Simulation summary

Sr-åkermanite (Sr2MgSi2O7) (P-421m); r2SCAN meta-GGA; enthalpy of formation -3.25 eV atom⁻¹ [expt.: formation enthalpy -921.74 kcal/mol (298 K)]
Th3P4-type Nd3Te4; r2SCAN meta-GGA; enthalpy of formation -1.68 eV atom⁻¹
orthorhombic SnMgSrSe4 (Fdd2); PBE0; enthalpy of formation -1.25 eV atom⁻¹
Tl3TaS4 (I-43m); r2SCAN meta-GGA; enthalpy of formation -0.82 eV atom⁻¹
orthorhombic HgCl2 (Pnma); rVV10; enthalpy of formation -0.74 eV atom⁻¹ [expt.: formation enthalpy -55 kcal/mol (HgCl2 type, 298 K)]
melonite (NiTe2); r2SCAN, corrected for spin-orbit coupling; enthalpy of formation -0.22 eV atom⁻¹ [expt.: formation enthalpy -21 kcal/mol (298 K)]
zircon-type VBiO4; MS2; enthalpy of formation -2.00 eV atom⁻¹
cotunnite-type BaH2; vdW-DF3-opt2; enthalpy of formation -0.61 eV atom⁻¹ [expt.: formation enthalpy -172 kJ/mol (α, PbCl2 type, 298 K)]
alpha-Co2Si; PBE0; enthalpy of formation -0.22 eV atom⁻¹ [expt.: formation enthalpy -114 kJ/mol, or -0.394 eV/atom (298 K)]
monoclinic BiTl2P2S7 (C2/c); r2SCAN-L; enthalpy of formation -0.47 eV atom⁻¹
cubic CoRbF3 (Pm-3m); rVV10; enthalpy of formation -2.38 eV atom⁻¹
Mn2Ti Laves phase; revPBE+D3; enthalpy of formation -0.31 eV atom⁻¹ [expt.: formation enthalpy -87 kJ/mol (give or take 0.023, at 298 K, by drop calorimetry)]
B2 IrZr, r2SCAN-optimized structure; RPA (remark: from hcp Zr); enthalpy of formation -0.82 eV atom⁻¹
demicheleite-(I) (BiSI); vdW-DF3-opt2; enthalpy of formation -0.45 eV atom⁻¹ [expt.: formation enthalpy -120 kJ/mol, or -0.42 eV per atom (at 298 K, by electromotive force measurements)]
monoclinic Li2SO4·H2O (P21); revPBE+D3; enthalpy of formation -1.62 eV atom⁻¹ [expt.: formation enthalpy -1736 kJ/mol for Li2SO4(H2O), or -1.799 eV/atom (298.15 K)]
B1 NbC; RPBE; enthalpy of formation -0.50 eV atom⁻¹ [expt.: formation enthalpy -140.7 kJ/mol (298 K)]
hexagonal ReB4 (P63/mmc); B3LYP; enthalpy of formation -0.14 eV atom⁻¹
orthorhombic InI (Cmcm); DFT (PBE); enthalpy of formation -0.48 eV atom⁻¹ [expt.: formation enthalpy -116 kJ/mol (298 K)]
monoclinic ZrLi2O3; RPBE; enthalpy of formation -2.59 eV atom⁻¹ [expt.: formation enthalpy -1760.2 kJ/mol, or -3.0405 eV/atom (298.15 K)]
cubic NaClO3; r2SCAN0; enthalpy of formation -0.69 eV atom⁻¹ [expt.: formation enthalpy -365.8 kJ/mol (cubic)]
rock-salt KI; HSE06 hybrid DFT; enthalpy of formation -1.63 eV atom⁻¹ [expt.: formation enthalpy -78.3 kcal/mol (NaCl type, 298 K)]
YbCl2 (Pbca); r2SCAN, corrected for spin-orbit coupling; enthalpy of formation -2.58 eV atom⁻¹ [expt.: formation enthalpy -800 kJ/mol (298 K)]
orthorhombic SnSr2S3F2 (Pnma); r2SCAN0; enthalpy of formation -2.49 eV atom⁻¹
tetragonal AlNdGe (I41md); vdW-DF3-opt2; enthalpy of formation -0.72 eV atom⁻¹
cubic Mg2Si (Fm-3m); HSEsol; enthalpy of formation -0.19 eV atom⁻¹ [expt.: formation enthalpy -63.59 kJ/mol (cubic)]
rhombohedral CsGeI3; revTPSS; enthalpy of formation -0.88 eV atom⁻¹
wolframite-type WMgO4; RPBE; enthalpy of formation -2.28 eV atom⁻¹ [expt.: formation enthalpy -366.3 kcal/mol (298 K)]
orthorhombic CeSi (Pnma); DFT (PBEsol); enthalpy of formation -0.64 eV atom⁻¹
orthorhombic La2S3 (Pnma); optB86b-vdW; enthalpy of formation -2.33 eV atom⁻¹ [expt.: formation enthalpy -1184.1 kJ/mol (rhomb, 298 K)]
cubic Sc2O3 (Ia-3); MS2; enthalpy of formation -3.69 eV atom⁻¹ [expt.: formation enthalpy -1908 kJ/mol]
SrAuSi3 (I4mm); r2SCAN+D4; enthalpy of formation -0.38 eV atom⁻¹
rock-salt KH; r2SCAN0; enthalpy of formation -0.30 eV atom⁻¹ [expt.: formation enthalpy -13.819 kcal/mol, or -0.29963 eV/atom (298 K, reaction calorimetry with water)]